First-principles data

## Pb4Cd2Se3S3 (C2)
SevenNet-0 (machine-learned potential) results
volume per atom: 26 Å³/atom

## Ga₂ZnAgLa (No. 119)
DFT (LDA) results
volume per atom: 19 Å³/atom

## MnFe2Ni (I4/mmm), -1% biaxial strain in the (001) plane
HSE12s results
remark: doubtful: it relaxed to a cell whose proportions differ from the given one's by over 8%
volume per atom: 14 Å³/atom

## Al₃NiRhIrZr₃ (No. 174)
hybrid DFT (HSE06) results
volume per atom: 17 Å³/atom

## Sn₂Au₂Ba (No. 11)
DFT (r2SCAN) results
volume per atom: 26 Å³/atom
measured: Sn2Au2Ba (P4/nmm): volume 25.76 Å³/atom (273 K, diffraction)

## LiFeBa₂ (No. 160)
hybrid DFT (HSE06) results
remark: not the ground state
volume per atom: 44 Å³/atom

## Zn₃BeSSe₃ (No. 156)
DFT (r2SCAN) results
volume per atom: 21 Å³/atom

## Pt₃Co₃Ru₃V₂Ta (No. 2)
hybrid DFT (HSE06) results
volume per atom: 13 Å³/atom

## AlIn₅P₄As₂ (No. 156), +0.8% biaxial strain in the (0001) plane
GFN1-xTB (tight binding) results
volume per atom: 26 Å³/atom

## AlGa₄N₂As₃ (No. 160), +0.5% biaxial strain in the (0001) plane
DFT-PBEsol results
volume per atom: 18 Å³/atom

## GaIn₃SbAs₃ (No. 38)
hybrid DFT (HSE06) results
volume per atom: 29 Å³/atom

## Al₂PtHf₆ (No. 189), -2% biaxial strain in the (11-20) plane
DFT-PBEsol results
volume per atom: 19 Å³/atom

## thortveitite-type Sc₂Ge₂O₇ (No. 12), -0.75% biaxial strain in the (100) plane
rigid-ion Morse (force field) results
volume per atom: 12 Å³/atom

## Mg₃CdS₄ (No. 160), at 0.5 GPa
r2SCAN+rVV10 results
volume per atom: 23 Å³/atom

## GeSiO₄ (No. 47)
DFT (r2SCAN) results
volume per atom: 9 Å³/atom

## SnGeSi₆ (No. 25), at 2 GPa
DFT (r2SCAN) results
volume per atom: 22 Å³/atom

## ZnZr₂N (No. 63)
DFT (r2SCAN) results
volume per atom: 16 Å³/atom

## AuPdSrSi₂ (No. 119), -1.2% uniaxial strain along [110]
DFT-PBEsol results
volume per atom: 19 Å³/atom

## TaAsO₅ (No. 129), -3.6% uniaxial strain along [110]
hybrid DFT (HSE06) results
volume per atom: 13 Å³/atom

## SrSnO2 (Pmmn)
DFT (r2SCAN) results
volume per atom: 21 Å³/atom

## Al₂PtRu (No. 47)
DFT-PBEsol results
volume per atom: 14 Å³/atom

## PtPd₂Cs₂Se₄ (No. 69), +1.5% biaxial strain in the (010) plane
r2SCAN+D3(BJ) results
volume per atom: 29 Å³/atom

## K2RbBiF6 (R3)
SevenNet-l3i5 (machine-learned potential) results
volume per atom: 22 Å³/atom

## Sn₂Ge₂S₃Se (No. 8)
DFT-PBEsol results
volume per atom: 22 Å³/atom